DFT results

When CdSn3Te4 [P4/mmm, No. 123] is calculated with DFT-PBEsol, the E_f is -0.3 eV atom⁻¹. We ran SG4 on PtAu [Pmmn, No. 59] and found that its E_f is 0.1 eV atom⁻¹. We ran DFT-PBEsol on CsC2O2 [C2/m, No. 12] and found that its lattice parameter along the a axis is 11.18 Å, its unit cell dimension b is 6.990 Å, its c is 4.783 Å, its mass per unit volume is 3.356 g/cm^3, its mean NN distance is 1.608 Å and its angle β between the conventional lattice vectors a and c is 90.69 °. Measurements on CsC2O2 (C2/m) find a = 11.177, b = 7.045, c = 4.742 Å (295 K, X-ray powder diffraction, on the paper's own axes). We ran DFT-PBEsol on BaRu2O6 [P-31m, No. 162] and found that its E_f is -1.5 eV atom⁻¹. We ran rVV10 on MoTeS4 [P2/m, No. 10] and found that its mean density of states in a window of roughly ±0.4 eV centred on EF is 0.535 states/eV per atom, its near-EF spin polarization is -3.30 %, its highest phonon frequency at q = 0 for the cell used in the calculation is 302.8 1/cm and its largest atomic spin magnetic moment is 0.381 Bohr magnetons. When SrCdO2 [P3121, No. 152] is calculated with WC, the average volume per atom is 18 Å^3/atom. When In4N3As [Pmm2, No. 25] is calculated with GFN1-xTB (tight binding), the average volume per atom is 19 Å^3/atom. When YRh3Al2 [P6/mmm] is calculated with DFT (r2SCAN), the out-of-plane (c-axis) ρλ product is 5.819 10⁻¹⁶ Ω m². When ZrSiC2 [P63mc] is calculated with DFT-PBEsol, the electron effective mass is 0.21 m_0. When PtN2O2 [R-3m, No. 166] ((0001) plane strained biaxially by +4.5%) is calculated with rev-vdW-DF2 (remark: without LO-TO splitting), the highest Γ-point phonon frequency is 2426 1/cm. We ran r2SCAN+rVV10 on Zr3AgZn2 [P4/mmm, No. 123] ((001) plane strained biaxially by +1.6%) and found that its average volume per atom is 19 Å^3/atom. We ran PET-OMat-S (machine-learned potential) on TiRh4Zn2Ga [P4/mmm, No. 123] and found that its average volume per atom is 14 Å^3/atom. When B1 hafnium(IV) carbide is calculated with DFT (r2SCAN), the intrinsic resistivity at 300 K is 13 μΩ cm. In experiments on HfC (Fm-3m), the resistivity is 39 μΩ cm (298 K). We ran MS-PBEl on ZnSnBi2 [I-42d, No. 122] (uniaxial ε_[001] = +1.5%, ε⊥ = 0) and found that its mean density of states in a window of roughly ±0.2 eV centred on EF is 0.111 states/eV per atom. We ran hybrid DFT (HSE06) on GaAl4Sb3As2 [R3m] and found that its E_f is -0.3 eV atom⁻¹. We ran r2SCAN+SOC on WMoN [C2/m] and found that its E_f is -0.2 eV atom⁻¹.